DFT results

Y₃RuSb₄ [No. 194] / r²SCAN+rVV10 / formation energy from the elements -1.03 eV atom⁻¹
CaTiN₂ [No. 59] / r2SCAN / formation energy from the elements -1.64 eV atom⁻¹
cesium metaphosphate [No. 20] / r²SCAN0 / formation energy from the elements -2.47 eV atom⁻¹; vs experiment: CsPO3 (P21/c): formation enthalpy -1241 kJ/mol (298.15 K, National Bureau of Standards evaluation)
Zn₂(CO₃)S [No. 3] / r²SCAN+rVV10 / formation energy from the elements -1.38 eV atom⁻¹
LaMnHfO5 [Pc] / r²SCAN+U / formation energy from the elements -3.29 eV atom⁻¹
Tl₃Lu₂CuCd₃Zn₃Mn₂S₁₃ [No. 8] / r2SCAN / formation energy from the elements -1.07 eV atom⁻¹
Ca3LaGaSb4 [P-1] / r2SCAN / formation energy from the elements -1.09 eV atom⁻¹
Y₂TiSnO₆ [No. 11] / r²SCAN+rVV10 / formation energy from the elements -3.29 eV atom⁻¹
Ag₃Sn₆As [No. 10] / r2SCAN / formation energy from the elements 0.04 eV atom⁻¹
ZrWO₅ [No. 14] / r2SCAN / formation energy from the elements -2.91 eV atom⁻¹
Sr₃MnGe₄As₂ [No. 164] / r2SCAN / formation energy from the elements -0.66 eV atom⁻¹
CaMnHf₂Se₆ [No. 12] / r2SCAN / formation energy from the elements -1.56 eV atom⁻¹